Calculated properties

HfMo3C4 (Cmmm) | HISS | mean atomic volume 10 Å3/atom
As2Se3 (R-3m, rhombohedral), biaxially strained by +1.2% in the (0001) plane | DFT (LDA) | mean atomic volume 22 Å3/atom [expt.: unstrained As2Se3 (P21/c): volume 25.62 Å³/atom (diffraction)]
3R-NbS2, +3% shear, axes [11-20] and [0001] | optB86b-vdW | mean density of states in a window of roughly ±0.2 eV centred on EF 0.931 states/eV per atom | average Fermi velocity 2.266 10⁵ m/s | strain energy per atom 0.568 meV per atom | shearing stress (τ) 0.319 GPa
Al5P2AsSb2 (R3m, rhombohedral) | DFT-PBEsol | frequency of the lowest Γ-point optical mode (negative values denote imaginary frequencies) 39.49 cm^-1
Mo4Se5Te3 (P3m1, trigonal) | r2SCAN+rVV10 | harmonic average of the effective mass of holes over crystal directions 1.299 m0
AgLiTe (Cmme, orthorhombic) | DFT-PBEsol | formation energy from the elements -0.4 eV atom⁻¹
Sn4AsI5 (C2/m, monoclinic) | DFT-HSE06 | mean atomic volume 38 Å3/atom
ilmenite-type SnZnO3 | DFT-HSE06 | frequency of the lowest Γ-point optical mode (negative values denote imaginary frequencies) 115.4 cm^-1
MgScY2 (P4mm, tetragonal) | PET-OMat-S (machine-learned potential) | mean atomic volume 28 Å3/atom
Re3Ti5 (P4/mmm, tetragonal) | DFT-r2SCAN | density ρ 10.55 g/cm^3 | avg. NN distance rNN 2.650 Å | a 3.156 Å | c 12.61 Å | average of the 8 shortest interatomic distances from the Re site 2.673 Å
A15 RhNb3, +0.5% strain applied along the [110] axis | r2SCAN+SOC | mean density of states in a window of roughly ±0.2 eV centred on EF 0.658 states/eV per atom | strain energy per atom 0.291 meV per atom | uniaxial stress (+ tensile, − compressive) 1.080 GPa
AuCuSr4 (P4/mmm, tetragonal) | DFT-PBEsol | formation energy from the elements -0.2 eV atom⁻¹
MgZnGeO4 (Imma) | rigid-ion Morse (force field) (remark: without LO-TO splitting) | highest-frequency Γ mode without LO–TO splitting 849 cm^-1
CdAu2SiSe2Te2 (C2, monoclinic) | SevenNet-0+D3(BJ) (machine-learned potential) | formation energy from the elements -0.2 eV atom⁻¹
Sc2MgSe (R-3m, rhombohedral) | HSE12s | frequency of the lowest Γ-point optical mode (negative values denote imaginary frequencies) 152.4 cm^-1
IrPdNi2Si2 (P4mm) | PBEsol+DMFT | computed bandgap 0.0 eV
Al2GaInN4 (C2/m, monoclinic) | DFT-HSE06 (remark: without LO-TO splitting) | highest-frequency Γ mode without LO–TO splitting 718 cm^-1
TiW2RuN4 (P-3m1) | DFT-PBEsol (remark: without LO-TO splitting) | highest-frequency Γ mode without LO–TO splitting 602 cm^-1
AlCl3 (R-3, rhombohedral), at a pressure of 1.5 GPa | DD-RSH-CAM | computed bandgap 8.7 eV
V2Nb (Fd-3m, cubic) | DFT-PBEsol | mean density of states in a window of roughly ±0.2 eV centred on EF 1.468 states/eV per atom | VRH shear modulus G 28.73 GPa | modulus of elasticity (Hill average) 82.23 GPa | c11 236.0 GPa | c12 181.0 GPa | c44 29.56 GPa
double perovskite NbAlSr2O6, +3% strain applied along the [111] axis | DFT-PBEsol (remark: without LO-TO splitting) | highest-frequency Γ mode without LO–TO splitting 819 cm^-1
Zn3Se2Te (Imm2, orthorhombic) | DFT-PBEsol (remark: without LO-TO splitting) | highest-frequency Γ mode without LO–TO splitting 219 cm^-1
NiCu2Pt3Nb6 (C2/m, monoclinic) | PET-OMat-S (machine-learned potential) | formation energy from the elements -0.3 eV atom⁻¹
PtKCsC2 (P3m1, trigonal) | DFT-PBEsol | mean atomic volume 26 Å3/atom